Computed values

According to PET-OMat-S (machine-learned potential), orthorhombic Y$_{2}$NiZnSi$_{2}$ (Pmm2, no. 25) (at 7.5 GPa) (remark: doubtful: it relaxed to a cell whose proportions differ from the given one's by over 8%; without LO-TO splitting) has an ω$_{max}$(Γ) of 380 cm⁻¹.
According to DFT-PBEsol, orthorhombic dicalcium cuprate (Ca$_{2}$CuO$_{3}$) (Immm, no. 71) (under biaxial strain of +2% in the (100) plane, other dimensions fixed) (remark: without LO-TO splitting) has an ω$_{max}$(Γ) of 584 cm⁻¹. Measurements on unstrained Ca2CuO3 (Immm) find a highest zone-centre phonon of 670 cm⁻¹ (powder, FTIR transmission).
At the GFN1-xTB (tight binding) level, rhombohedral niobium(IV) sulfide (NbS$_{2}$) (R$\bar{3}$m, no. 166) (at 1.5 GPa) (remark: without LO-TO splitting) shows an ω$_{max}$(Γ) of 365 cm⁻¹. Experiment gives NbS2 (3-layer polytype, R3m) at ambient pressure a highest zone-centre phonon of 450 cm⁻¹ (Raman spectroscopy).
At the rVV10 level, trigonal WZrS$_{2}$Se$_{2}$ (P3m1, no. 156) ((0001) biaxial strain, ε = +0.8%) (remark: without LO-TO splitting) shows an ω$_{max}$(Γ) of 361 cm⁻¹.
According to DFT-PBEsol, trigonal CaMg$_{5}$As$_{4}$ (P$\bar{3}$m1, no. 164) ((10$\bar{1}$0) biaxial strain, ε = -3%) (remark: without LO-TO splitting) has an ω$_{max}$(Γ) of 292 cm⁻¹.
According to DFT-HSE06, Rb2CsKAg4S4 (C2/m) (+1% biaxial strain in the (100) plane) (remark: without LO-TO splitting) has an ω$_{max}$(Γ) of 257 cm⁻¹.
According to Stillinger-Weber (force field), tetragonal CdHgZn$_{2}$S$_{4}$ (P$\bar{4}$2m, no. 111) (remark: without LO-TO splitting) has an ω$_{max}$(Γ) of 445 cm⁻¹.
At the DFT-HSE06 level, tetragonal BaIrGe (P4/nmm, no. 129) ((001) biaxial strain, ε = -3%) (remark: without LO-TO splitting) shows an ω$_{max}$(Γ) of 259 cm⁻¹.
At the DFT-PBEsol level, Na3Ca3P2Sb (P-62m) (remark: without LO-TO splitting) shows an ω$_{max}$(Γ) of 247 cm⁻¹.
According to rVV10, stibnite-type bismuth trisulfide (+2.4% shear, axes [010] and [100]) (remark: without LO-TO splitting) has an ω$_{max}$(Γ) of 279 cm⁻¹.
At the DFT-PBEsol level, tetragonal Al$_{4}$NPAs$_{2}$ (P$\bar{4}$2m, no. 111) (remark: without LO-TO splitting) shows an ω$_{max}$(Γ) of 501 cm⁻¹.
According to DFT-r2SCAN, orthorhombic ordered Mg$_{0.25}$Cd$_{0.75}$Te (Pmm2, no. 25) (+3.6% shear, axes [001] and [010]) (remark: without LO-TO splitting) has an ω$_{max}$(Γ) of 252 cm⁻¹.
At the DFT-PBEsol level, InGa5As6 (P3m1) (on the lattice of InGa5P6) (remark: without LO-TO splitting) shows an ω$_{max}$(Γ) of 311 cm⁻¹.
At the DFT-HSE06 level, hexagonal Rh$_{3}$Cd (P6$_{3}$/mmc, no. 194) (remark: without LO-TO splitting) shows an ω$_{max}$(Γ) of 228 cm⁻¹.
According to DFT-PBEsol, YCu2Sn (Fm-3m) (remark: without LO-TO splitting) has an ω$_{max}$(Γ) of 188 cm⁻¹.
At the DFT-PBEsol level, tetragonal LiSr$_{2}$BiO (P4/mmm, no. 123) (remark: doubtful: two programs disagree under PBEsol; without LO-TO splitting) shows an ω$_{max}$(Γ) of 273 cm⁻¹.
According to DFT-r2SCAN, rhombohedral rhenium diboride (ReB$_{2}$) (R$\bar{3}$m, no. 166) (under biaxial strain of +1.6% in the (10$\bar{1}$0) plane, other dimensions fixed) (remark: without LO-TO splitting) has an ω$_{max}$(Γ) of 845 cm⁻¹.
At the DFT-HSE06 level, tetragonal Cs$_{2}$ZrBr$_{5}$I (I4mm, no. 107) (remark: without LO-TO splitting) shows an ω$_{max}$(Γ) of 226 cm⁻¹.
According to DFT-r2SCAN, B19 MoRh (Pmma, no. 51) (remark: without LO-TO splitting) has an ω$_{max}$(Γ) of 219 cm⁻¹.
According to DFT-r2SCAN, rhombohedral Co$_{2}$Ag$_{3}$ (R$\bar{3}$m, no. 166) (remark: without LO-TO splitting) has an ω$_{max}$(Γ) of 210 cm⁻¹.
According to DFT-PBEsol, Ba4PtPd (C2/m) (remark: without LO-TO splitting) has an ω$_{max}$(Γ) of 107 cm⁻¹.
At the DFT-PBEsol level, tetragonal Co$_{2}$NbSi$_{2}$ (I4/mmm, no. 139) (remark: without LO-TO splitting) shows an ω$_{max}$(Γ) of 563 cm⁻¹.
According to CAM-B3LYP, Cd2AsI (I-42d) (remark: without LO-TO splitting) has an ω$_{max}$(Γ) of 252 cm⁻¹.
At the DFT-HSE06 level, rhombohedral MoAg$_{2}$ (R$\bar{3}$m, no. 166) (remark: without LO-TO splitting) shows an ω$_{max}$(Γ) of 170 cm⁻¹.
At the DFT-r2SCAN level, monoclinic TlAsF$_{4}$ (C2, no. 5) (remark: without LO-TO splitting) shows an ω$_{max}$(Γ) of 622 cm⁻¹.
According to DFT-r2SCAN, TaPt (Pmma) (-1% uniaxial strain along [001]) (remark: without LO-TO splitting) has an ω$_{max}$(Γ) of 175 cm⁻¹.
At the PET-OMAD-S+D3(BJ) (machine-learned potential) level, rhombohedral MgIn$_{4}$As$_{4}$Se (R3m, no. 160) (remark: without LO-TO splitting) shows an ω$_{max}$(Γ) of 317 cm⁻¹.
According to DFT-r2SCAN, monoclinic Y$_{6}$N$_{3}$S$_{2}$O (C2/m, no. 12) (remark: without LO-TO splitting) has an ω$_{max}$(Γ) of 441 cm⁻¹.
At the PET-OMAD-S (machine-learned potential) level, orthorhombic PbYAgS$_{2}$Se (Cmcm, no. 63) (remark: without LO-TO splitting) shows an ω$_{max}$(Γ) of 267 cm⁻¹.
At the DFT-PBEsol level, rhombohedral ordered Hg$_{0.4}$Zn$_{0.6}$S (R3m, no. 160) (remark: without LO-TO splitting) shows an ω$_{max}$(Γ) of 334 cm⁻¹.
According to MACE-MPA-0 (machine-learned potential), monoclinic HfW$_{2}$MoSi$_{4}$ (Pm, no. 6) (remark: without LO-TO splitting) has an ω$_{max}$(Γ) of 417 cm⁻¹.
At the DFT (LDA) level, rock-salt BaO (Fm-3m) (-2.4% biaxial strain in the (001) plane) (remark: without LO-TO splitting) shows an ω$_{max}$(Γ) of 167 cm⁻¹. Experiment gives unstrained BaO (Fm-3m) a highest zone-centre phonon of 146 cm⁻¹ (infrared TO mode).